DFT results

Task: estimate the r²SCAN result for orthorhombic TiNiSi in Pnma.
Answer: density of states within about 0.4 eV of the Fermi level 0.476 states/eV per atom

Task: estimate the r2SCAN+D3(BJ) result for a 2D sheet of ordered Sn₀.₅Si₀.₅SSe (remark: doubtful).
Answer: electron affinity 5.75 eV

Task: estimate the PBE result for SrPd₂As₂ in I4/mmm.
Answer: lattice constant a 4.441 Å, lattice constant c 10.36 Å, density 7.319 g/cm³ and mean distance to the nearest neighbour 2.735 Å
When it is measured, a = 4.376, c = 10.167 Å (ThCr2Si2-type, collapsed tetragonal, powder XRD).

Q: What does PET-OMat-S (machine-learned potential) give for HgMnS₂ in Cm (remark: doubtful)?
A: The bulk modulus is 53 GPa.

Q: What does GFN1-xTB (tight binding) give for In₃Ga₂AlN₆ in Cm (-1% uniaxial strain parallel to [001])?
A: The volume is 14.8 Å³/atom.

Task: estimate the WC result for HfZr₂TaN₄ in P4mm.
Answer: density of states within about 0.2 eV of the Fermi level 0.343 states/eV per atom

Q: What does LDA give for Ti2Se in P-3m1?
A: The energy of formation is -0.71 eV/atom.

Task: estimate the AM05 result for Sn₄Ge₃Si₅ in Cm.
Answer: volume 27.6 Å³/atom